HSE06 gives tetragonal ordered GeSe0.75Te0.25 [#99] a calculated minimum direct band gap of 0.730 eV. HSE06@PBE predicts that tetragonal yttrium lutetium gallium oxide YLuGa2O6 [#121] (at 10 GPa) has a calculated minimum direct band gap of 5.584 eV. r²SCAN+D3(BJ) predicts that tetragonal mercury tin fluoride HgSnF6 [#123] has a V/N of 20 Å³/atom. HSE06@PBE predicts that hexagonal ordered W0.5Mo0.5SSe [#187] (-4.5% biaxial strain in the (0001) plane) has a calculated band gap of 1.3 eV. As measured, W0.5Mo0.5SSe (alloy, P63/mmc) has an optical gap of 1.74 eV (nanostructure, UV-Vis absorbance). rev-vdW-DF2 predicts that orthorhombic BiK4PO5 [#38] has an E_form of -1.6 eV per atom. PBEsol predicts that orthorhombic lithium lanthanum vanadium arsenide LiLaVAs2 [#47] (+3.6% biaxial strain in the (100) plane) (remark: doubtful) has an elastic strain energy of 16.41 meV per atom. B3LYP gives cubic ordered In0.25Al0.75As [#215] (+2.25% uniaxial strain along [001], other dimensions held) a calculated band gap of 2.2 eV. HSE06 predicts that tetragonal indium manganese tin telluride In2MnSnTe4 [#121] (+1.6% biaxial strain in the (001) plane) has a maximum local spin moment of 4.399 μ_B. PBE predicts that tetragonal titanium niobium oxide TiNbO4 [#119] (+1.12% shear strain between [100] and [001]) has an average DOS within approximately ±0.2 eV of the Fermi level of 0.567 states/eV per atom, a spin polarization P close to the Fermi level of 60.20 %, a maximum local spin moment of 0.417 μ_B, an elastic strain energy of 0.114 meV per atom and a σ_shear of 0.269 GPa. MACE-MPA-0 (machine-learned potential) predicts that monoclinic ordered In0.75Ga0.25Sb [#8] (-1% biaxial strain in the (001) plane) has a V/N of 34 Å³/atom. LDA gives alpha-Al2O3 [R-3c] (at 5 GPa) a V/N of 8 Å³/atom. When Al2O3 (R-3c) at ambient pressure is measured, the volume is 8.48 Å³/atom (diffraction). LDA predicts that cubic Ni-W compound NiW3 [#225] has a ρ of 17.85 g/cm3, a nearest-neighbor distance averaged over all atoms of 2.642 Å, a cell parameter a of 6.101 Å and an average distance from the Ni site to its 8 nearest neighbors of 2.642 Å. r²SCAN predicts that monoclinic ordered PdGe0.25Si0.75 [#6] (-2% biaxial strain in the (010) plane) has a maximum first-shell Pd–neighbour separation r_max of 2.958 Å and a relative change in the (010) interplanar spacing of 2.629 %. PBE gives tetragonal Ti-Ru-Al compound TiRu2Al [#123] a frequency of the lowest Γ-point optical mode (negative values denote imaginary frequencies) of 150.8 cm-1. r²SCAN gives Hf2ZrTiSi4 [Pm] (+3% biaxial strain in the (001) plane) a calculated band gap of 0.0 eV. PET-MAD-S 1.6+D3(BJ) (machine-learned potential) gives monoclinic ordered W0.5Mo0.5S0.75Te1.25 [#6] (+1.5% uniaxial strain along [100], other dimensions held) an elastic strain energy of 2.211 meV per atom and a σ (uniaxial, tension positive) of 2.038 GPa.